Calculated properties

formula & space group & case & experiment & functional & remark & result \\
\hline
WCrSi₄C₆ & P3m1, #156 & - & - & HSE06 & - & DOS within ~0.4 eV of EF 0.140 states/eV per atom; spin polarization P close to the Fermi level 20.36 %; largest atomic spin magnetic moment 2.363 μ_B \\
strontium nickel oxide (Sr₂NiO₄) & I4/mmm, #139 & magnetic ordering: ferromagnetic & - & PBEsol & - & DOS within ~0.4 eV of EF 0.999 states/eV per atom; spin polarization P close to the Fermi level -17.65 %; largest atomic spin magnetic moment 0.178 μ_B \\
hafnium zirconium nitride (HfZr₅N₆) & P6̄2m, #189 & - & - & r2SCAN & - & DOS within ~0.4 eV of EF 0.556 states/eV per atom \\
SnZr₃Se₆Te₂ & P3m1, #156 & under an applied pressure of 4.5 GPa & - & N12-SX & - & DOS within ~0.4 eV of EF 0.147 states/eV per atom \\
barium iron cobalt carbide (Ba₆FeCoC₈) & P1̄, #2 & - & - & r2SCAN & - & DOS within ~0.4 eV of EF 0.382 states/eV per atom; spin polarization P close to the Fermi level -14.36 %; largest atomic spin magnetic moment 1.781 μ_B \\
BaTa4C6 & P4/mmm & -1% uniaxial strain along [110] & - & r2SCAN & - & DOS within ~0.4 eV of EF 0.487 states/eV per atom; E_strain 0.415 meV atom⁻¹; uniaxial stress (tension positive) -0.673 GPa \\
intermetallic NbCu₆Al₅ & Cmmm, #65 & - & - & PBEsol & doubtful: it relaxed to a cell whose proportions differ from the given one's by over 8% & DOS within ~0.4 eV of EF 0.414 states/eV per atom \\
Rb3NiO2 & P42/mnm & spins alternating (001) planes & - & LDA & - & DOS within ~0.4 eV of EF 0.484 states/eV per atom; largest atomic spin magnetic moment 0.738 μ_B \\
tetragonal Nb₅Ge₃ & - & +1% equibiaxial strain in (100) & - & optB86b-vdW & - & DOS within ~0.4 eV of EF 0.467 states/eV per atom \\
platinum gallium sulfide (Pt₂GaS₃) & Cm, #8 & fixed Ni₂GaS₃ cell & - & HSE06 & - & DOS within ~0.4 eV of EF 0.231 states/eV per atom \\
hafnium titanium tantalum silicide (Hf₃TiTa₄Si₄) & Amm2, #38 & -2% uniaxial strain parallel to [010] & - & LDA & - & DOS within ~0.4 eV of EF 0.505 states/eV per atom \\
intermetallic Ti₄CoAu₈Al₃ & P4/mmm, #123 & under an applied pressure of 8 GPa & - & HLE17 & - & DOS within ~0.4 eV of EF 0.616 states/eV per atom; spin polarization P close to the Fermi level -2.22 %; largest atomic spin magnetic moment 1.876 μ_B \\
Co2Pt & C2/m & no spin & - & MS-PBEl & - & DOS within ~0.4 eV of EF 1.852 states/eV per atom \\
Al₃Ga₄N₄P₃ & Imm2, #44 & - & - & LDA & doubtful & DOS within ~0.4 eV of EF 0.076 states/eV per atom \\
V6AlGa & P-4m2 & - & - & r2SCAN & - & DOS within ~0.4 eV of EF 1.196 states/eV per atom; spin polarization P close to the Fermi level -13.01 %; largest atomic spin magnetic moment 0.725 μ_B \\
Mo2Re2S5TeSe2 & Pm & +1% uniaxial strain along [100] & - & LDA & - & DOS within ~0.4 eV of EF 0.435 states/eV per atom \\
potassium tantalum aluminum oxide (K₂TaAlO₆) & I4/mmm, #139 & - & - & TM & - & DOS within ~0.4 eV of EF 0.672 states/eV per atom \\
strontium manganese oxide (SrMn₇O₁₂) & Im3̄, #204 & - & - & r2SCAN & - & DOS within ~0.4 eV of EF 0.150 states/eV per atom; largest atomic spin magnetic moment 3.855 μ_B \\
CoPtIr2Ge2Si6 & Pm & -1% biaxial strain in the (001) plane & - & HSE06 & - & DOS within ~0.4 eV of EF 0.224 states/eV per atom; E_strain 1.481 meV atom⁻¹; average of the two in-plane principal stresses (tension taken as positive) -1.299 GPa \\
L10 PtCo & - & - & ordered moment 1.7 μB (for Co, on a powder), magnetic anisotropy constant 4.9 MJ/m³ & PBEsol & not the ground state & DOS within ~0.4 eV of EF 1.561 states/eV per atom; largest atomic spin magnetic moment 1.505 μ_B; magneto-crystalline anisotropy energy per atom (positive values indicate an easy axis) -0.311 meV atom⁻¹; magneto-crystalline anisotropy energy (MAE) per volume (positive values favour an easy axis) -3.896 MJ/m³; local orbital moment on the most magnetic species 0.054 μ_B \\
Nb₃VAs₄Te₄ & C2, #5 & under an applied pressure of 4 GPa & - & PBEsol & - & DOS within ~0.4 eV of EF 0.741 states/eV per atom; largest atomic spin magnetic moment 0.000 μ_B \\
intermetallic Zr₄NiGa & P4/mcc, #124 & - & - & LDA & - & DOS within ~0.4 eV of EF 1.282 states/eV per atom \\
intermetallic PtNiAl₂ & Fm3̄m, #225 & - & - & vdW-DF2 & - & DOS within ~0.4 eV of EF 0.392 states/eV per atom \\
VMo2Si3C6 & P3m1 & +3% uniaxial strain along [1-100], other dimensions held & - & r2SCAN & - & DOS within ~0.4 eV of EF 0.308 states/eV per atom; E_strain 11.69 meV atom⁻¹; uniaxial stress (tension positive) 10.86 GPa \\